Calculated properties

Formula; Symmetry; Case; Functional; Result; measured
wurtzite ZnO; P6_3mc; under biaxial strain of +1.5% in the (0001) plane; DFT-PBEsol; "lattice constant a 3.280 Å; lattice constant c 5.133 Å; density 5.652 g/cm³; mean distance to the nearest neighbour 1.980 Å; shortest distance from O to its first shell of neighbours 1.980 Å; longest distance from O to its first shell of neighbours 1.987 Å"; "unstrained ZnO (P63mc): a = 3.252, c = 5.203 Å; unstrained ZnO (zincite, P63mc): density 5.68 g/cm³ (specific gravity)"
Sr3AgVO6; R-3c; -; PBE+U; "lattice constant a 9.613 Å; lattice constant c 11.86 Å"; -
Ba2Sr2MoRuO8; Amm2; under biaxial strain of -1% in the (001) plane; DFT-PBE; "lattice constant a 5.538 Å; lattice constant b 5.542 Å; lattice constant c 13.37 Å; density 6.270 g/cm³; mean distance to the nearest neighbour 2.174 Å; shortest distance from Mo to its first shell of neighbours 1.915 Å"; -
NbWTi2O8; Immm; +4.5% uniaxial strain along [100]; DFT-r2SCAN; "lattice constant a 6.102 Å; lattice constant b 6.552 Å; lattice constant c 6.701 Å; density 6.204 g/cm³; mean distance to the nearest neighbour 1.987 Å; shortest distance from Ti to its first shell of neighbours 1.990 Å"; -
La2ScTiO6; P4/mmm; P = 8 GPa; DFT-PBE; "lattice constant a 3.961 Å; lattice constant c 7.916 Å; density 6.240 g/cm³; mean distance to the nearest neighbour 2.127 Å; shortest distance from O to its first shell of neighbours 1.926 Å; longest distance from O to its first shell of neighbours 2.032 Å"; -
Mo2TaNbO8; Cmm2; -3% biaxial strain in the (001) plane; DFT (LDA); "lattice constant a 6.668 Å; lattice constant b 6.681 Å; lattice constant c 5.857 Å; density 7.558 g/cm³; mean distance to the nearest neighbour 1.941 Å; shortest distance from O to its first shell of neighbours 1.878 Å"; -
Eu6Ag8Cu15; Fm-3m; -; PBE+U; lattice constant a 12.90 Å; -
Ti2CN; Pmmm; P4/mmm configuration; DFT-PBEsol; "lattice constant a 3.009 Å; lattice constant b 4.251 Å; lattice constant c 9.019 Å; density 5.258 g/cm³; mean distance to the nearest neighbour 2.125 Å"; -